{"compound": "TaSiC2", "space_group": "R3m, #160", "method": "rev-vdW-DF2", "electronic density of states near the Fermi level (within about 0.2 eV) [states/eV per atom]": 0.426, "⟨vF⟩ [10⁵ m/s]": 3.783}
{"compound": "Nb2Fe3Ni", "space_group": "R-3m, #166", "system": "parallel magnetic moments", "method": "PBEsol+SOC", "electronic density of states near the Fermi level (within about 0.2 eV) [states/eV per atom]": 0.996, "largest local spin magnetic moment μ_spin [μB]": 1.142, "largest magnitude of the atomic orbital moment μL [μB]": 0.035}
{"compound": "Mn4FeIr3", "space_group": "I4/mmm, #139", "method": "rMS-RPBEl", "electronic density of states near the Fermi level (within about 0.2 eV) [states/eV per atom]": 0.572, "DOS spin polarization near EF [%]": 86.99, "largest local spin magnetic moment μ_spin [μB]": 3.317}
{"compound": "Co3AgNi4", "space_group": "P4/mmm, #123", "method": "r2SCAN", "electronic density of states near the Fermi level (within about 0.2 eV) [states/eV per atom]": 0.825, "DOS spin polarization near EF [%]": -65.97, "largest local spin magnetic moment μ_spin [μB]": 1.993}
{"compound": "RuPdGe2Si2", "space_group": "R-3m, #166", "method": "r2SCAN", "electronic density of states near the Fermi level (within about 0.2 eV) [states/eV per atom]": 0.384}
{"compound": "AgNi3Sn3", "space_group": "Cm", "method": "HSE06", "electronic density of states near the Fermi level (within about 0.2 eV) [states/eV per atom]": 0.319}
{"compound": "L10 CoPt", "space_group": "P4/mmm, #123", "method": "LDA", "electronic density of states near the Fermi level (within about 0.2 eV) [states/eV per atom]": 1.131, "⟨vF⟩ [10⁵ m/s]": 3.979, "DOS spin polarization near EF [%]": -50.76, "largest local spin magnetic moment μ_spin [μB]": 1.709, "expt.": "ordered moment = 1.7 μB (for Co, on a powder)"}
{"compound": "Ti2Co4IrPt", "space_group": "P4/mmm, #123", "method": "r2SCAN", "electronic density of states near the Fermi level (within about 0.2 eV) [states/eV per atom]": 0.854}
{"compound": "Sc4PSeS2", "space_group": "P2/m, #10", "system": "(100)-plane biaxial strain: -2%", "method": "r2SCAN", "electronic density of states near the Fermi level (within about 0.2 eV) [states/eV per atom]": 0.407, "ΔE vs. the undeformed cell [meV/atom]": 8.058, "avg. in-plane stress (+ = tension) [GPa]": -3.384}
{"compound": "CrCo4Ga3", "space_group": "P4/mmm, #123", "system": "12 GPa", "method": "HISS", "electronic density of states near the Fermi level (within about 0.2 eV) [states/eV per atom]": 0.320, "DOS spin polarization near EF [%]": -26.03, "largest local spin magnetic moment μ_spin [μB]": 2.210}
{"compound": "Mn3Sn", "space_group": "P6_3/mmc, #194", "system": "4 GPa", "method": "HSE06", "electronic density of states near the Fermi level (within about 0.2 eV) [states/eV per atom]": 0.382, "DOS spin polarization near EF [%]": -29.86, "largest local spin magnetic moment μ_spin [μB]": 3.532, "expt.": "Mn3Sn (P63/mmc) at ambient pressure: ordered moment = 3 μB (for Mn, by neutron diffraction)"}
{"compound": "Fe3Co4Ge", "space_group": "P4/mmm, #123", "method": "LAK", "electronic density of states near the Fermi level (within about 0.2 eV) [states/eV per atom]": 0.176, "DOS spin polarization near EF [%]": 71.14, "largest local spin magnetic moment μ_spin [μB]": 3.183}
{"compound": "SnHfMoS6", "space_group": "P3m1", "method": "rev-vdW-DF2", "electronic density of states near the Fermi level (within about 0.2 eV) [states/eV per atom]": 0.208}
{"compound": "Ag6CdAl", "space_group": "P4/mmm, #123", "method": "HSE06", "remark": "doubtful: the cells may differ in a second way, such as a distortion that only some of them made, so their differences needn't come from the stated change", "electronic density of states near the Fermi level (within about 0.2 eV) [states/eV per atom]": 0.265}
{"compound": "B2 lead sulfide", "method": "PBEsol+D3", "electronic density of states near the Fermi level (within about 0.2 eV) [states/eV per atom]": 0.365, "⟨vF⟩ [10⁵ m/s]": 5.452}
{"compound": "CoPt7", "space_group": "I4/mmm, #139", "system": "(001)-plane biaxial strain: +1.6%", "method": "SOGGA", "electronic density of states near the Fermi level (within about 0.2 eV) [states/eV per atom]": 1.387, "DOS spin polarization near EF [%]": -24.15, "largest local spin magnetic moment μ_spin [μB]": 2.038, "ΔE vs. the undeformed cell [meV/atom]": 7.671, "avg. in-plane stress (+ = tension) [GPa]": 5.195}
{"compound": "Zr2AgAuCd4", "space_group": "Amm2, #38", "system": "in the unit cell of Zr2AgAuZn4", "method": "HSE06", "electronic density of states near the Fermi level (within about 0.2 eV) [states/eV per atom]": 0.383}
{"compound": "Mg4Sn3", "space_group": "Immm, #71", "system": "applied [100]–[010] shear of +3.6%", "method": "HSE06", "electronic density of states near the Fermi level (within about 0.2 eV) [states/eV per atom]": 0.322, "ΔE vs. the undeformed cell [meV/atom]": 1.522, "σ_shear [GPa]": 0.575}
{"compound": "TiMoPt4Ag2", "space_group": "P-4m2, #115", "system": "in the unit cell of TiMoCo4Ag2", "method": "r2SCAN+rVV10", "electronic density of states near the Fermi level (within about 0.2 eV) [states/eV per atom]": 1.010}
{"compound": "Cu3AlTe4", "space_group": "I-42m, #121", "system": "+2% uniaxial deformation along [001]", "method": "BEEF-vdW", "electronic density of states near the Fermi level (within about 0.2 eV) [states/eV per atom]": 0.611}
{"compound": "La2Au4Zn2AlGa", "space_group": "C222, #21", "system": "applied [100]–[010] shear of +3.6%", "method": "GAM", "remark": "doubtful: the k-mesh, or the interpolation on it, may be too coarse", "electronic density of states near the Fermi level (within about 0.2 eV) [states/eV per atom]": 0.717}
{"compound": "SrTiH4", "space_group": "R-3m, #166", "system": "2 GPa", "method": "vdW-DF3-opt2", "electronic density of states near the Fermi level (within about 0.2 eV) [states/eV per atom]": 0.353}
{"compound": "Ti2NbTe4", "space_group": "C2/m, #12", "system": "(001)-plane biaxial strain: +0.75%", "method": "r2SCAN", "electronic density of states near the Fermi level (within about 0.2 eV) [states/eV per atom]": 0.663, "DOS spin polarization near EF [%]": 25.30, "largest local spin magnetic moment μ_spin [μB]": 0.650}
{"compound": "MgY2Ni4Si3", "space_group": "P-4m2, #115", "system": "(110)-plane biaxial strain: +1%", "method": "r2SCAN", "electronic density of states near the Fermi level (within about 0.2 eV) [states/eV per atom]": 0.623, "ΔE vs. the undeformed cell [meV/atom]": 1.833, "avg. in-plane stress (+ = tension) [GPa]": 1.945}